Simulation summary

With r²SCAN, we obtain for KYb(CO3)2 [R-3] a calculated band gap of 0.6 eV.

Calculations on MgAl2SiN4 [I-4] with HSE06 yield a calculated band gap of 4.5 eV.

Calculations on chalcopyrite magnesium silicon arsenide with an optimally tuned hybrid with spin-orbit coupling yield a calculated band gap of 2.0 eV. In the lab, it shows an optical gap of 1.83 eV (at an unstated temperature).

With r²SCAN+rVV10, we obtain for LiAl(CN2)2 [C2/c] a calculated band gap of 3.6 eV.

With DD-r²SCANH, we obtain for Al2Si4O11 [P1] a calculated band gap of 10.4 eV.

Calculations on (PCl3)(P4O9) [R3] with r²SCAN+D4 yield a calculated band gap of 4.7 eV.

Calculations on SmRhIn intermetallic [P-62m] with PBE (remark: 4f levels left out) yield a calculated band gap of 0.0 eV.

Calculations on PbBiO2F [P4/nmm] with an optimally tuned hybrid with spin-orbit coupling yield a calculated band gap of 2.2 eV.